DFT results

Compound; Symmetry; experimental value; Method; Mean atomic volume [Å3/atom]
tetragonal GaNb₇Zr₂; P4/mmm; -; DFT (PBE); 18.8
Sr2CoWO6; P21/c; volume 12.39 Å³/atom (diffraction); r2SCANh; 12.3
orthorhombic Cs₂Se₃; Cmc2₁; volume 37.86 Å³/atom (diffraction); DFT (PBE); 40.7
orthorhombic SnPt₄; Cmmm; -; DFT (PBE); 16.5
orthorhombic PdK₂Br₂Cl₂; Cmmm; -; r2SCAN+rVV10; 29.9
antiperovskite PtCr₃N; -; -; DFT (PBEsol); 11.1
tetragonal SnMg₂S₄; I4̄2m; -; DFT (r2SCAN); 25.6
orthorhombic CaLiC₂N; Cmc2₁; -; DFT (PBEsol); 11.7